BiSbIn$_2$S$_6$ in Pm, No. 6 / HSE06 / calculated VBM–CBM gap 1.55 eV
In$_5$Zn in Cmmm, No. 65 / r²SCAN+SOC / calculated VBM–CBM gap 0.00 eV
PbAt$_2$ in P6$_3$mc, No. 186, +1.2% uniaxial strain parallel to [11$\bar{2}$0] / HSE06 / calculated VBM–CBM gap 2.12 eV
InTlS$_2$ in I4/mcm, No. 140 / r²SCAN / calculated VBM–CBM gap 0.00 eV; vs expt.: InTlS2 (layered, C2/c): band gap 2.28 eV (fundamental absorption edge)
Mg2Si2P3Sb in C2, on the lattice of Mg2Si2P3As / QSGW / calculated VBM–CBM gap 1.61 eV
Ca$_3$In$_2$O$_6$ in I4/mmm, No. 139, under 6 GPa pressure / HSE06 / calculated VBM–CBM gap 2.48 eV
VAu3 in I4/mmm / r²SCAN (remark: not the ground state) / calculated VBM–CBM gap 0.00 eV
BeCd3S3Se in P3m1, at 1 GPa / HSE06 / calculated VBM–CBM gap 1.97 eV